Computed values

Q: What does PET-OMat-S (machine-learned potential) give for Mg₂BiSbN₄ (I4̄m2, #119)?
A: The formation energy from the elements is 0.06 eV per atom.

Task: estimate the DFT-PBE result for Y₃Pt₂Ga₉ (Immm, #71) (+1% biaxial strain parallel to (100), zero out-of-plane strain).
Answer: average distance from each atom to its closest neighbor 2.712 Å, min. Pt–1NN distance 2.575 Å and longest Pt–neighbour distance in the first coordination sphere 2.650 Å

Task: estimate the DFT-PBE result for AgInSeTe (I2₁2₁2₁, #24) (-0.8% isotropic strain within the (001) plane).
Answer: strain energy per atom 0.490 meV atom⁻¹ and mean in-plane stress σ_∥ (positive = tensile) -0.293 GPa

Q: What does DFT-PBE give for Ni₂AuSn (Fm3̄m, #225)?
A: The elastic stiffness c44 is 60.84 GPa and the VRH Poisson's ratio is 0.416.

Task: estimate the DFT-HSE06 result for Ge2Si3C5 (P3m1).
Answer: calculated electronic band gap 2.71 eV

Q: What does HSE06@PBE give for a two-dimensional crystal of ZrSnS₄ (+0.8% in-plane uniaxial strain perpendicular to the shortest lattice vector)?
A: The calculated electronic band gap is 1.17 eV.

Task: estimate the DFT-PBE result for InGaSb₂ (Cm, #8).
Answer: cell volume per atom 26.1 Å^3/atom

Q: What does PET-OMat-S (machine-learned potential) give for CoPdSi₂ (P4/mmm, #123)?
A: The formation energy from the elements is -0.29 eV per atom.

Q: What does AM05 give for CdZnSn₂O₆ (R3, #146)?
A: The cell volume per atom is 12.3 Å^3/atom.

Q: What does DFT-PBE give for zincblende GaAs?
A: The cell length a is 5.750 Å, the mass density is 5.054 g/cc and the average distance from each atom to its closest neighbor is 2.490 Å.
In experiments on GaAs (F-43m), a = 5.65 Å (zincblende, 298 K) and the density is 5.31 g/cm³ (crystalline).

Q: What does TPSS give for PdSiC (F4̄3m, #216)?
A: The N(E) within ~0.2 eV of E_F is 0.483 states/eV per atom and the ⟨v_F⟩ is 5.183 10⁵ m/s.

Task: estimate the DFT-PBEsol result for Co3Fe (C2/m).
Answer: N(E) within ~0.2 eV of E_F 0.944 states/eV per atom, ⟨v_F⟩ 2.958 10⁵ m/s, degree of spin polarisation around E_F -56.66 % and max. atomic spin moment m_s 2.456 μ_B

Q: What does DFT-PBE give for SrFe2ZrO6 (R32)?
A: The cell volume per atom is 11.8 Å^3/atom.

Q: What does DFT-PBE give for ilmenite NaSbO3 (R-3)?
A: The cell volume per atom is 13.6 Å^3/atom.
Measurements on it find a volume of 12.92 Å³/atom (diffraction).

Q: What does DFT-r2SCAN give for AuScZn₂ (Fm3̄m, #225) (remark: doubtful: it includes the strain energy of another functional's geometry)?
A: The formation energy from the elements is -0.48 eV per atom.

Task: estimate the DFT-PBEsol result for BiSi₃ (Im3̄m, #229).
Answer: calculated electronic band gap 0.00 eV